{"compound": "CaIrO3F", "space_group": "Pc", "method": "r²SCAN", "energy of formation [eV per atom]": -1.98}
{"compound": "Co10AlB3", "space_group": "Fm-3m", "method": "r²SCAN", "energy of formation [eV per atom]": -0.14}
{"compound": "Sc2HfN", "space_group": "P63/mmc", "method": "r²SCAN", "energy of formation [eV per atom]": -1.02}
{"compound": "Zn2Au2O3", "space_group": "R-3m", "method": "r²SCAN", "energy of formation [eV per atom]": -0.71}
{"compound": "InTiF4", "space_group": "P21", "method": "r2SCAN+U", "energy of formation [eV per atom]": -3.05}
{"compound": "Ag2ScRuO5", "space_group": "P21/c", "method": "r²SCAN", "energy of formation [eV per atom]": -1.51}
{"compound": "In4WO5", "space_group": "P21/c", "method": "r2SCAN+rVV10", "energy of formation [eV per atom]": -1.55}
{"compound": "Zn2InCrS5", "space_group": "Pm", "method": "r2SCAN+rVV10", "energy of formation [eV per atom]": -0.91}
{"compound": "ZnPd2SiO5", "space_group": "P2221", "method": "r²SCAN", "energy of formation [eV per atom]": -1.59}
{"compound": "Mn2VO5", "space_group": "C2/c", "method": "HSE", "energy of formation [eV per atom]": -2.17}
{"compound": "Mn2GeTaSe6", "space_group": "P3m1", "method": "r2SCAN+rVV10", "energy of formation [eV per atom]": -0.65}
{"compound": "Ga4O3", "space_group": "Pbca", "method": "r²SCAN", "energy of formation [eV per atom]": -1.46}
{"compound": "Rb2Au3In", "space_group": "Pmma", "method": "r²SCAN", "energy of formation [eV per atom]": -0.39}
{"compound": "Sr3O2(SO4)", "space_group": "C2/m", "method": "r²SCAN", "energy of formation [eV per atom]": -2.59}
{"compound": "cobaltous bromide (CoBr2)", "space_group": "Pnnm", "method": "r2SCAN+rVV10", "energy of formation [eV per atom]": -0.57, "experiment": "CoBr2 (P-3m1): formation enthalpy -55.5 kcal/mol (298 K)"}
{"compound": "iron monoxide (FeO)", "space_group": "C2/c", "method": "r2SCAN+U", "energy of formation [eV per atom]": -1.43, "experiment": "FeO (Fm-3m): formation enthalpy -272 kJ/mol (powder, tabulated thermochemical value)"}